Crystal; Space group; System; Method; Remark; Result; experiment
FeCo2Si6; P-3m1; -; r²SCAN; -; "density ρ 5.021 g/cm^3; mean NN distance 2.300 angstrom; length of lattice vector a 3.760 angstrom; unit cell dimension c 9.242 angstrom; avg. NN distance at the Fe site (8 neighbors) 2.309 angstrom"; -
gamma-MgH2; Pbcn; -; r²SCAN; -; "density ρ 1.486 g/cm^3; mean NN distance 1.903 angstrom; length of lattice vector a 4.463 angstrom; unit-cell parameter b 5.388 angstrom; unit cell dimension c 4.891 angstrom; d_min(Mg–any atom) 1.903 angstrom"; "a = 4.521, b = 5.438, c = 4.934 Å (295 K, powder diffraction, on the paper's own axes); MgH2 (tetragonal, P42/mnm): density = 1.45 g/cm³ (298 K)"
tetragonal Ge6Pb5Sn; P-4m2; -; GGA-PBE; -; "density ρ 6.689 g/cm^3; mean NN distance 2.769 angstrom; length of lattice vector a 4.530 angstrom; unit cell dimension c 19.24 angstrom; avg. NN distance at the Pb site (4 neighbors) 2.785 angstrom"; -
tetragonal GeO4W; I-4m2; -; GGA-PBE; -; "density ρ 6.193 g/cm^3; mean NN distance 1.975 angstrom; length of lattice vector a 3.860 angstrom; unit cell dimension c 11.54 angstrom; avg. NN distance at the W site (6 neighbors) 1.940 angstrom"; -
zinc-blende AsIn; F-43m; (001) biaxial strain, ε = -2%; GGA-PBEsol; -; "density ρ 5.691 g/cm^3; mean NN distance 2.621 angstrom; shortest In–neighbor distance in the first coordination shell 2.621 angstrom; d_max from In to its first coordination shell 2.621 angstrom; (001) out-of-plane strain 2.219 %"; unstrained AsIn (F-43m): density = 5.66 g/cm³ (300 K)
TaGeC2; P63mc; -; LDA; -; "density ρ 8.979 g/cm^3; mean NN distance 2.008 angstrom; length of lattice vector a 3.251 angstrom; unit cell dimension c 11.22 angstrom; avg. NN distance at the Ge site (4 neighbors) 1.998 angstrom"; -
rhombohedral CdPt; R-3m; -; GGA-PBEsol; doubtful; "density ρ 15.28 g/cm^3; mean NN distance 2.821 angstrom; unit cell dimension c 13.57 angstrom"; -
AlCl3; R-3c; -; GGA-PBE; -; "density ρ 2.611 g/cm^3; mean NN distance 2.362 angstrom; length of lattice vector a 6.043 angstrom; unit cell dimension c 16.09 angstrom; avg. NN distance at the Cl site (2 neighbors) 2.362 angstrom"; AlCl3 (hexagonal): density = 2.44 g/cm³ (298 K)